| crystal | symmetry | system | method | remark | result | experimental value |
|---|---|---|---|---|---|---|
| TiO2 | P42/nmc | - | GGA-PBE | - | theoretical density 4.334 g/cm³; mean nearest-neighbour distance 1.896 Å; a-axis lattice constant 3.394 Å; lattice parameter c 5.312 Å; ⟨dNN⟩ (Ti site, 4-fold coordination) 1.896 Å | TiO2 (phase not stated): density = 4.26 g/cm³ |
| KBiZr₂O₆ | Pmm2, orthorhombic | - | GLLB-SC | - | calculated band gap Eg 5.94 eV | - |
| corundum-type gallium oxide | - | ε_[0001] = -2%, uniaxial | AM05 | - | directionally averaged hole effective mass (harmonic mean) 1.467 m₀ | - |
| Fe₂CoMn | P4/mmm, tetragonal | - | GGA-PBEsol | - | theoretical density 9.414 g/cm³; mean nearest-neighbour distance 2.411 Å; a-axis lattice constant 3.421 Å; lattice parameter c 3.399 Å; ⟨dNN⟩ (Mn site, 12-fold coordination) 2.414 Å | - |
| InTe | Fm-3m | at 1 GPa | GGA-PBE | - | a-axis lattice constant 6.237 Å; theoretical density 6.636 g/cm³; mean nearest-neighbour distance 3.119 Å; smallest first-neighbour distance of indium 3.119 Å; distance from indium to the furthest atom in its first coordination sphere 3.119 Å; ΔV/V -2.354 % | InTe (NaCl type, Fm-3m): a = 6.154 Å (metastable, retained from high pressure, X-ray powder diffraction); InTe (tetragonal, I4/mcm) at ambient pressure: density = 6.29 g/cm³ |
| zinc-blende boron phosphide | - | - | GGA-PBEsol | - | theoretical density 3.003 g/cm³; mean nearest-neighbour distance 1.958 Å; a-axis lattice constant 4.521 Å; shortest B–X distance (X any atom) 1.958 Å | density = 2.9 g/cm³ (sphalerite, low-temperature form), a = 4.535 Å (cubic zinc blende, ceramic, powder X-ray diffraction) |
| Si₅C₃ | P4̄3m, cubic | - | LDA | - | mean atomic volume 12.1 Å³/atom | - |
| In₄TeSe₂S | P3m1, trigonal | - | r2SCAN+D3(BJ) | - | calculated band gap Eg 0.58 eV | - |
| germanium monosulfide (GeS) | - | two-dimensional structure, +1.5% uniaxial strain along the shortest lattice vector | SevenNet-0 (machine-learned potential) | - | strain energy 0.356 meV per atom; uniaxial membrane stress (negative in compression) 0.186 N/m | - |
| magnesium metasilicate (MgSiO₃) | Cm, monoclinic | - | PW91 | - | calculated band gap Eg 1.73 eV | MgSiO3 (enstatite, Pbca): band gap = 8.8 eV (300 K, normal-incidence specular reflectance) |
| RuCo2NiSi8 | R3m | - | GFN1-xTB (tight binding) | - | mean atomic volume 14.6 Å³/atom | - |
| SiGe | Cm, monoclinic | - | Tersoff (force field) | - | incompressibility 86 GPa | - |
| Li₂SrGa₂ | I4/mmm, tetragonal | - | GGA-PBEsol | - | incompressibility 32 GPa | - |
| LaCrAsS | P4/nmm, tetragonal | - | GGA-PBE | doubtful: it includes the strain energy of another functional's geometry | ΔEf -1.03 eV per atom | - |
| Pd₄GeTi | P6̄m2, hexagonal | - | GGA-PBEsol | - | mean atomic volume 14.8 Å³/atom | - |
| FeCd13 | C2/m | - | GGA-PBEsol | - | N(E) within ~0.4 eV of EF 0.399 states/eV per atom; spin polarization ratio near the Fermi energy -23.49 %; largest on-site spin moment 2.128 Bohr magnetons | - |
| tetragonal lead titanate | P4mm, tetragonal | - | optB88-vdW | - | lowest optical phonon frequency at Γ (imaginary shown as negative) 88.84 cm^-1 | - |
| BaCaYPO₆ | F4̄3m, cubic | - | GGA-PBE | - | effective mass of electrons 0.94 m₀ | - |
| Sn₄Ge₃C | P4̄3m, cubic | ε_[111] = +2.4%, uniaxial | CHGNet 0.3.0 (machine-learned potential) | - | mean atomic volume 25.6 Å³/atom | - |
| HfTiCo3GeSi3 | Pm | +2.25% shear strain between [010] and [001] | GGA-PBEsol | - | N(E) within ~0.2 eV of EF 0.626 states/eV per atom; strain energy 1.513 meV per atom; σ_shear 1.613 GPa | - |
| aluminum nitride (AlN) | Fm3̄m, cubic | pressurized to 6 GPa | r²SCAN | - | directionally averaged hole effective mass (harmonic mean) 0.581 m₀ | - |
| NbReS4 | - | sheet | GGA-PBE | - | calculated minimum vertical band gap 1.524 eV | - |
| Ti₂NiCu | P2₁/m, monoclinic | ε_[001] = +0.75%, uniaxial | EAM (force field) | - | mean atomic volume 14.6 Å³/atom | - |
| Hf₃Ru₃As₂P | P6̄, hexagonal | biaxial ε∥ = -1.5%, (112̄0) plane | GGA-PBEsol | - | mean atomic volume 15.2 Å³/atom | - |
| BaNi₂GaSi | I4mm, tetragonal | - | MACE-MPA-0 (machine-learned potential) | - | lowest optical phonon frequency at Γ (imaginary shown as negative) 44.49 cm^-1 | - |
| CoNiZnSn | P4mm, tetragonal | - | GGA-PBEsol | - | magnetization M 0.17 Bohr magnetons per atom | - |
| TaIrSi | Pnma, orthorhombic | - | GGA-PBE | - | N(E) within ~0.4 eV of EF 0.312 states/eV per atom | - |
| Mn₆IrNiN₂ | P4/mmm, tetragonal | - | r²SCAN | - | lowest optical phonon frequency at Γ (imaginary shown as negative) -123.7 cm^-1 | - |
| Ce₂Pt₂CdPb | Cm, monoclinic | +4.5% biaxial strain parallel to (001), zero out-of-plane strain | GGA-PBE | - | mean nearest-neighbour distance 2.870 Å; smallest first-neighbour distance of cerium 2.810 Å; distance from cerium to the furthest atom in its first coordination sphere 3.050 Å | - |
| GaInB₂N₄ | P2/m, monoclinic | - | GGA-PBEsol | - | effective mass of electrons 0.55 m₀ | - |
| Ba₂ZrTiO₆ | Pmm2, orthorhombic | - | AM05 | doubtful | directionally averaged hole effective mass (harmonic mean) 1.276 m₀ | - |
| ZnSn₂GeO₄ | Cm, monoclinic | pressurized to 8 GPa | rev-vdW-DF2 | - | distance from tin to the furthest atom in its first coordination sphere 2.310 Å; ΔV/V -11.96 % | - |